{"formula": "Ba2LaRuO6", "sg": "P-1", "case": "at 8 GPa", "xc": "r²SCAN+D3(BJ)-ATM", "remark": "not the ground state", "largest local spin magnetic moment μ_spin [μ_B]": 1.781, "experimental value": "Ba2LaRuO6 (P-1) at ambient pressure: ordered moment 1.96 μB (powder, for Ru, neutron diffraction)"}
{"formula": "hcp Ir", "sg": "P63/mmc", "case": "+2.4% biaxial strain in the (11-20) plane", "xc": "r²SCAN+SOC", "density of states within about 0.2 eV of the Fermi energy [states/eV per atom]": 1.211, "mean Fermi velocity ⟨v_F⟩ [10⁵ m/s]": 4.817}